Computed values

[PBE] tetragonal NaEuCd2 (space group P4/mmm, No. 123): E_f = -0.20 eV per atom
[PBEsol] monoclinic Co2Ni2GeSi3 (space group Pm, No. 6), under uniaxial strain of +1% in the [001] direction: electronic density of states near the Fermi level (within about 0.2 eV) = 0.347 states/eV per atom, strain energy per atom = 0.642 meV per atom, uniaxial tensile stress (negative in compression) = 1.648 GPa
[SevenNet-l3i5 (machine-learned potential)] TiHfCSi (space group R3m) (remark: without LO-TO splitting): top zone-centre optical mode = 569 cm⁻¹
[PW91] wurtzite zinc oxide, under uniaxial strain of -2% in the [1-100] direction: lowest zone-center optical phonon frequency (negative if imaginary) = 100.3 cm⁻¹
[PBEsol] hexagonal TaNb4N5 (space group P-6m2, No. 187), (11-20) plane strained biaxially by -1.2%: electronic density of states near the Fermi level (within about 0.2 eV) = 0.103 states/eV per atom, strain energy per atom = 7.554 meV per atom, average in-plane stress (tensile positive) = -9.406 GPa
[PET-OMat-S (machine-learned potential)] Pt7Cu3 (space group C2): Voigt–Reuss–Hill shear modulus = 57.74 GPa, Young's modulus E in the Hill approximation = 158.8 GPa
[PBEsol] hexagonal MoWS4 (space group P-6m2, No. 187): calculated minimum vertical band gap = 1.562 eV; vs expt.: Mo0.5W0.5S2 (alloy, 2H, P63/mmc): smallest direct gap 1.94 eV (80 K, reflectance spectroscopy)
[SevenNet-0 (machine-learned potential)] tetragonal CaOsO2Te (space group P4/mmm, No. 123): lowest zone-center optical phonon frequency (negative if imaginary) = -201.7 cm⁻¹
[r2SCAN+rVV10] hexagonal Mg2Ni (space group P6_222, No. 180): electronic density of states near the Fermi level (within about 0.4 eV) = 0.471 states/eV per atom
[PBEsol] orthorhombic AuCdSi8 (space group Cmmm, No. 65): density = 4.936 g/cm³, average nearest-neighbour interatomic distance = 2.445 angstrom, cell parameter a = 4.767 angstrom, b = 13.73 angstrom, c-axis lattice parameter = 5.489 angstrom, avg. NN distance at the Si site (4 neighbors) = 2.453 angstrom
[r2SCAN] Nb2V2CN3 (space group Imm2), -3% uniaxial strain along [001]: maximum distance from Nb to its first-shell neighbors = 2.192 angstrom, avg. transverse strain εT = 0.749 %
[HSE06@PBE] CsRb3H4 (space group Pm-3m): calculated minimum vertical band gap = 3.374 eV